Q: What does AM05 give for a (11-20)-oriented surface of trigonal TiHgN2 (space group P3m1) (film thickness 6.9 Å)?
A: The surface energy is 1.2 J/m².

Q: What does DFT-r2SCAN give for Zr replacing Y (site 2 of 2) in monoclinic NbTaY2O8 (space group C2) (1 in every 4 substituted)?
A: The net spin moment of the cell is 1 μB and the largest spin moment on one atom is 0.381 μB.

Q: What does DFT-PBE give for a neutral Hf-on-Ti antisite in a sheet of TiHf2S6 (36 atoms/cell)?
A: The electron affinity is 5.5 eV.

Q: What does DFT-PBE give for a (11-20)-oriented surface of rhombohedral Al2MgN2 (space group R-3m) (film thickness 4.5 Å)?
A: The theoretical smallest direct gap is 0.285 eV.

Q: What does DFT-PBEsol give for the (001) surface of PtPdSe2S2 (space group P21/c) (11.2 Å film)?
A: The ionization potential is 5.1 eV.

Q: What does HSE06@PBE give for trigonal GaInSeTe (space group P3m1) (remark: doubtful: the gap is so narrow that the bands may be crossed or inverted)?
A: The theoretical smallest direct gap is 0.177 eV.

Q: What does HSE06+D3(BJ) give for a (110)-oriented surface of zinc-blende HgSe (film thickness 19.9 Å)?
A: The theoretical smallest direct gap is 0.515 eV.
In experiments on bulk HgSe (F-43m), the band gap is 0.0 eV (zero-gap material).

Task: estimate the EAM (force field) result for a (111)-oriented surface of Cu (film thickness 10.3 Å).
Answer: surface energy 1.2 J/m²
When Cu (Fm-3m) is measured, the mean surface energy is 1.72 J/m² (polycrystal).

Task: estimate the DFT-PBEsol result for a neutral Te-on-Zn antisite in MgHgZnTe3 (space group P3m1) (24-atom cell).
Answer: mean outward shift of the defect site's first shell of neighbours 0.294 Å and largest shift of a host atom 0.376 Å

Task: estimate the MACE-MPA-0 (machine-learned potential) result for monoclinic NbTa2Ge3Si3 (space group C2) (remark: without LO-TO splitting).
Answer: top optical phonon 330 cm⁻¹

Task: estimate the revTPSS result for a neutral Al-site vacancy (site 4 of 4) in monoclinic Al4AsSb3 (space group Cm) (32 atoms/cell) (remark: doubtful).
Answer: net spin moment of the cell 0.154 μB and largest spin moment on one atom 0.027 μB

Task: estimate the DFT-PBE result for a (10-10)-oriented surface of rhombohedral GaInS3 (space group R32) (film thickness 7.4 Å).
Answer: mean distance to the nearest neighbour 2.380 Å, distance between the film's outermost nuclei 7.450 Å and shortest distance between two atoms 2.265 Å

Task: estimate the PBE+D3(BJ) result for orthorhombic Mo2WTaSe8 (space group Pmm2).
Answer: lattice constant a 3.315 Å, lattice constant b 12.62 Å and lattice constant c 5.746 Å

Task: estimate the DFT (LDA) result for GaP.
Answer: volume 20 Å³ per atom
Measurements on GaP (F-43m) find a volume of 20.24 Å³/atom (diffraction).

Q: What does DFT-PBEsol give for Ga replacing Cd in cubic CdPt3 (space group Pm-3m) (1 in every 8 substituted)?
A: The substitution energy is -1.0 eV.

Q: What does PET-OMat-S (machine-learned potential) give for Ag replacing Cd in cubic Cd2Zr (space group Fd-3m) (1 in every 16 substituted)?
A: The substitution energy is 0.1 eV.

Q: What does rev-vdW-DF2 give for spinel MgY2S4?
A: The energy of formation is -2.1 eV per atom.

Q: What does r2SCAN+rVV10 give for the neutral Cu interstitial in 1T-SnSe2 (space group P-3m1) (Se-rich case, periodic cell with 27 atoms) (remark: doubtful: it includes the strain energy of another functional's geometry)?
A: The defect formation energy is 0.6 eV.

Q: What does WC give for B3 AlP?
A: The volume is 21 Å³ per atom.

Q: What does vdW-DF-cx give for a (100)-oriented surface of orthorhombic Al4RuMo (space group Cmmm) (film thickness 6.8 Å)?
A: The work function is 4.2 eV.

Task: estimate the DFT-PBE result for Nb replacing W (site 2 of 2) in orthorhombic MoW2TaP4 (space group Pmm2) (with 25% niobium).
Answer: density of states within about 0.4 eV of the Fermi level 0.424 states/eV per atom

Task: estimate the r2SCAN+SOC result for InGa3AsPSb2 (space group Cm).
Answer: volume 26 Å³ per atom

Q: What does DFT-r2SCAN give for rhombohedral RbO3Br (space group R3m)?
A: The mean electronic relative permittivity is 2.736, the long-wavelength refractive index (mean over directions) is 1.654 and the birefringence (extraordinary less ordinary index) is -0.133.

Task: estimate the PBE+D3(BJ) result for S replacing I in tetragonal AgO4I (space group I-42m) (1 in every 4 substituted) (remark: doubtful).
Answer: net spin moment of the cell 0.999 μB and largest spin moment on one atom 0.136 μB

Task: estimate the MACE-MPA-0 (machine-learned potential) result for rhombohedral Ge4Te3S (space group R3m).
Answer: shear modulus (Hill average) 15.61 GPa, Young's modulus (Hill average) 40.40 GPa, elastic constant C11 67.02 GPa, elastic constant C12 20.74 GPa, elastic constant C13 25.84 GPa and elastic constant C33 32.85 GPa

Q: What does DFT (LDA) give for hexagonal Mg7Li (space group P-6m2) ((0001) biaxial strain, ε∥ = +0.5%)?
A: The density of states within about 0.4 eV of the Fermi level is 0.396 states/eV per atom.

Q: What does RPBE give for Al2NP (space group R3m)?
A: The theoretical band gap is 0.0 eV.

Q: What does DFT-PBE give for a (100)-oriented surface of tetragonal LaSi2NbO8 (space group I-4m2) (film thickness 3.4 Å)?
A: The electron affinity is 5.5 eV.

Q: What does PET-MAD-S 1.6+D3(BJ) (machine-learned potential) give for a 2D form of monoclinic SbBr3 (space group C2/m) (2-layer stack)?
A: The cleavage energy is 0.2 J/m².

Q: What does DFT-r2SCAN give for SrZn2N2 (space group P-3m1)?
A: The lattice constant a is 3.534 Å, the lattice constant c is 6.235 Å, the density is 6.066 g/cm³, the mean distance to the nearest neighbour is 2.234 Å and the shortest distance between two atoms is 2.124 Å.

Q: What does PET-OMAD-S+D3(BJ) (machine-learned potential) give for a 2D form of monoclinic MoWS2Te2 (space group Cm) (1L)?
A: The cleavage energy is 0.8 J/m².

Q: What does WC give for tetragonal Al4CuRu (space group P4/nmm)?
A: The density of states within about 0.4 eV of the Fermi level is 0.423 states/eV per atom.